β-lead dioxide; SOGGA (remark: without LO-TO splitting); highest zone-center phonon: 620 cm-1 [lab value: highest zone-centre phonon 653 cm⁻¹ (Raman)]
chalcopyrite GaAs$_{0.5}$Sb$_{0.5}$; HSE12; computed band gap: 1.25 eV [lab value: GaAs0.5Sb0.5 (alloy, F-43m): band gap 0.81 eV]
InV$_6$Sb (Pm$\bar{3}$); DFT-PBEsol; volume: 14.6 Å³/atom
Cd$_5$SSe$_3$Te (Imm2); PET-OMat-S (machine-learned potential); shear modulus (Hill average): 15.38 GPa; Young's modulus (Hill average): 41.31 GPa; Poisson's ratio (Hill average): 0.343; longitudinal speed of sound in a polycrystal: 3.500 km/s; transverse speed of sound in a polycrystal: 1.712 km/s; elastic Debye temperature: 183.6 K